Computed values

luzonite-type Ga₃InAs₄, (001)-plane biaxial strain: -1.2% by PET-OMAD-S+D3(BJ) (machine-learned potential) => mean atomic volume 23.0 Å3/atom
CsCl-type LiPd [Pm3̄m], (001)-plane biaxial strain: -1% by GGA-PBEsol => mean atomic volume 12.8 Å3/atom [experiment: unstrained LiPd (Pm-3m): volume 13.19 Å³/atom (diffraction)]
MoHfGe₂ [Immm] by GGA-PBE => mean atomic volume 17.3 Å3/atom
Ge₂SiN₄ [Cc], (001)-plane biaxial strain: +1.5% by PET-OMAD-S (machine-learned potential) => mean atomic volume 10.9 Å3/atom